First-principles data

Compound & Symmetry & measured & Method & Result \\
\hline
Na2NiNpO6 & I4/mmm & - & r2SCAN+U shifted to the HSE06 gap & theoretical onset above band gap 0.05 eV; onset of direct absorption at 10 per μm 2.04 eV; direct absorption at 589 nm 17 per μm; efficiency of an ideal solar cell 0.5 μm thick by direct absorption 23.4 % \\
digallium pentatelluride & Cmc2₁ & - & r2SCAN+rVV10 & bulk over shear modulus 1.62; longitudinal sound speed 2.55 km/s; transverse sound speed 1.48 km/s; mean sound speed 1.65 km/s; Debye temperature 154 K; minimum lattice thermal conductivity 0.30 W/(m K) \\
apatite-type Pb₅V₃O₁₂Cl & - & volume 15.98 Å³/atom (diffraction) & r2SCAN meta-GGA & volume 16.3 Å³/atom \\
Mg3Al & P63/mmc & - & r2SCAN meta-GGA & interband ε2 (3 eV) 5.0; interband ε2 (5 eV) 0.81 \\